First-principles data

DFT-r2SCAN gives intermetallic DyCu2Ga2 in I4/mmm (remark: 4f levels left out) a computed band gap Eg of 0.00 eV.

DFT-r2SCAN predicts that the (221) surface of cubic Ag3PO4 (remark: may be polar) has a specific surface energy of 0.60 J/m2.

DFT-r2SCAN gives CaPdIn in P-62m a V/N of 22.5 Å³/atom.

DFT-r2SCAN predicts that rhenium boride (Re7B3) in P6_3mc has a formation energy per atom of -0.24 eV per atom.

r2SCAN, against HSE06's band edges predicts that an interstitial phosphorus atom in bismuth zirconium oxide (Bi2ZrO5) in Pnma has a donor transition level below the conduction band minimum of 0.21 eV, an acceptor level position above Ev of 2.19 eV and a trap depth of the deepest defect level, relative to the nearest band edge of 0.21 eV.

r2SCAN+rVV10 predicts that intermetallic Ti3Sn in Pm-3m has a theoretical density of 5.97 g/cm^3, a decomposition energy ΔEd (compound minus competing phases) of 41 meV/atom, an E_coh of 4.88 eV per atom and a DOS at EF of 0.85 per eV per atom. Experimentally, Ti3Sn (P63/mmc) has a density of 6 g/cm³.

DFT-r2SCAN predicts that the (131) surface of hafnium tantalum carbide (HfTa5C6) in C2/m has a work function of 3.41 eV.

DFT-HSE06 predicts that AgMg2GaSe4 in I-42m has a formation energy of the most stable exchange antisite pair of 0.44 eV.

DFT-r2SCAN gives intermetallic Li2MgHg in F-43m a theoretical density of 5.43 g/cm^3, a decomposition energy ΔEd (compound minus competing phases) of 6 meV/atom, an E_coh of 1.63 eV per atom and a DOS at EF of 0.33 per eV per atom.

DFT-HSE06 gives CsAs3O8 in C2/c a computed band gap Eg of 4.65 eV.

DFT-r2SCAN predicts that the (011) surface of Sc4GeS2 in Cmcm has a specific surface energy of 1.11 J/m2.

DFT-r2SCAN predicts that lithium dysprosium oxide (LiDyO2) in P2_1/c has a V/N of 12.9 Å³/atom. Measurements on it find a volume of 13.18 Å³/atom (diffraction).

r2SCAN+rVV10 gives intermetallic Mg3Pt5 in Cmmm a formation energy per atom of -0.74 eV per atom.

rev-vdW-DF2 gives SbS2 in C2/m (plane: (0 0 1), along: 0 1 0) a theoretical shear strength of 0.4 GPa and a γ at τ_max of 9 %.

DFT-r2SCAN predicts that CaThN2 in R-3m has a bulk modulus of 129 GPa.

DFT-r2SCAN gives magnesium copper silicide (Mg6Cu16Si7) in Fm-3m a modulus of elasticity in shear of 66 GPa and a Young modulus of 167 GPa.